Calculated properties

Task: estimate the r2SCAN result for InLiO2 (P6_3/mmc) (keeping the YLiO2 lattice).
Answer: calculated Eg^dir 2.061 eV

Q: What does HSE06 give for wurtz-stannite Cu2MgSe4Si (uniaxial strain ε = +0.5% along [010])?
A: The calculated Eg^dir is 2.141 eV.

Q: What does HSE06+D3(BJ) give for C16H12O2S9 (P-1)?
A: The calculated Eg^dir is 1.908 eV and the directionally averaged hole effective mass (harmonic mean) is 3.789 m0.

Q: What does DD-r2SCANH give for O5Ta2 (C2/m) (remark: doubtful: a label or description may not fit the structure that was computed)?
A: The calculated Eg^dir is 5.913 eV.
Measurements on O5Ta2 (Amm2) find a band gap of 4.0 eV (powder, diffuse reflectance).

Task: estimate the rev-vdW-DF2 result for C6H12Bi2O8 (P-1).
Answer: calculated Eg^dir 1.985 eV

Q: What does vdW-DF3-opt2 give for C4H6I2N2Zn (Cmcm) (at 2 GPa)?
A: The calculated Eg^dir is 3.385 eV.

Task: estimate the optPBE-vdW result for BaSrPbF6 (Imm2) (-1% uniaxial strain along [100]).
Answer: calculated Eg^dir 5.320 eV

Task: estimate the HSE12 result for GeO8Zr3 (I-42m) (at p = 3 GPa).
Answer: calculated Eg^dir 6.545 eV